First-principles data

We ran PBEsol+D3 on a sheet of 6H-CdI2 in P3m1 (3 layers) and found that its electron affinity is 4.00 eV.
When Sn4S5Te3 in R3m is calculated with DFT (PBEsol), the D(E) averaged from about 0.4 eV below to about 0.4 eV above EF is 0.259 states/eV per atom.
We ran DFT-LDA on a (100)-oriented surface of orthorhombic TaTiRu₂ in Pmma, no. 51 (6.6 Å thick layer) and found that its work function Φ is 4.87 eV.
When a neutral vacancy on the O sublattice in scheelite-type HfGeO₄ (cell size N_atoms = 24) is calculated with DFT (PBEsol), the computed maximum gap around the Fermi energy is 2.660 eV and the computed electronic gap between occupied and empty levels is 2.660 eV.
We ran r2SCAN meta-GGA on tetragonal Si₅C in I4̄m2, no. 119 and found that its cell parameter a is 3.580 Å and its unit-cell parameter c is 15.43 Å.
We ran DFT (PBE) on monoclinic CoCu in P2/m, no. 10 and found that its magnetic moment is 0.79 μB/atom.
We ran HSEsol on B-Ta₂O₅ and found that its computed Eg^dir is 4.776 eV. In the lab, Ta2O5 (Amm2) shows a band gap of 4.0 eV (powder, diffuse reflectance).
When HfZrGeSiO8 in I-4 is calculated with DFT (PBEsol), the K0 is 240 GPa.
We ran HSE06 hybrid DFT on the (110) surface of CuAlTe2 in I-42d (10.8 Å film) and found that its electron affinity is 3.98 eV.
We ran r2SCAN meta-GGA on vacancy-ordered double perovskite Rb₂SnCl₆ (remark: doubtful: it includes the strain energy of another functional's geometry) and found that its formation enthalpy is -1.76 eV per atom. When Rb2SnCl6 (Fm-3m) is measured, the formation enthalpy is -1529 kJ/mol, or -1.761 eV/atom (powder, 298 K, solution calorimetry).
We ran r2SCAN meta-GGA on a (112̄0)-oriented surface of rhombohedral In₅N₂P₃ in R3m, no. 160 (3.9 Å thick layer) and found that its computed Eg^dir is 1.866 eV.
When hexagonal RhCo in P6̄m2, no. 187 is calculated with SevenNet-l3i5 (machine-learned potential), the lowest optical phonon frequency at Γ (imaginary shown as negative) is 138.3 cm-1.
We ran PBE+D3(BJ) on hexagonal NbWS₂Se₂ in P6̄m2, no. 187 and found that its cell parameter a is 3.276 Å and its unit-cell parameter c is 12.41 Å.
When a sheet of BiSbTe3 in R3m (1 layer) is calculated with DFT-LDA, the valence band maximum below the vacuum level is 5.35 eV.
When a (0001)-oriented surface of low quartz (SiO₂) (5.5 Å thick layer) is calculated with HSE06@PBE, the valence band maximum below the vacuum level is 9.64 eV. Experimentally, SiO2 (amorphous) has an ionisation energy of 9.4 eV.
When In substituting for Pb in TiPb2S6 in P-3m1 (1 in 8) is calculated with PBE+D3(BJ), the computed electronic gap between occupied and empty levels is 0.000 eV.
We ran r2SCAN meta-GGA on substitutional Sb on the Ge site in tetragonal WGeSi in I4mm, no. 107 (sublattice concentration 1/9) and found that its D(E) averaged from about 0.4 eV below to about 0.4 eV above EF is 0.169 states/eV per atom.
When the (100) surface of LiFeAs in P4/nmm (3.7 Å film) is calculated with DFT (PBE) (remark: doubtful), the D(E) averaged from about 0.2 eV below to about 0.2 eV above EF is 1.298 states/eV per atom.
When the (100) surface of Ga3AsSb2 in I-4m2 (10.6 Å film) is calculated with HSE06 hybrid DFT, the electron affinity is 3.79 eV.
We ran DFT (PBE) on rhombohedral Pt₃NiAl₄ in R3, no. 146 (remark: doubtful) and found that its D(E) averaged from about 0.4 eV below to about 0.4 eV above EF is 0.197 states/eV per atom.
When a (110)-oriented surface of tetragonal TaRu₂Al in P4/mmm, no. 123 (4.4 Å thick layer) is calculated with DFT-LDA, the D(E) averaged from about 0.2 eV below to about 0.2 eV above EF is 0.927 states/eV per atom.
We ran HSE06@PBE on a (110)-oriented surface of monoclinic Na₃Li₃Cl₄I₂ in P2/m, no. 10 (10.4 Å thick layer) and found that its computed Eg^dir is 4.210 eV.
We ran DFT (PBE) on monoclinic ZnSnO₂ in Cm, no. 8 and found that its formation enthalpy is -1.21 eV per atom.
We ran r2SCAN+D3(BJ) on substitutional P on the Se site in 1T-PtSe₂ (5.56% P doping) and found that its cell parameter a is 3.737 Å, its unit-cell parameter c is 5.068 Å, its average distance from the impurity site to the 3 nearest atoms is 2.399 Å and its relative change in volume per atom is -2.420 %.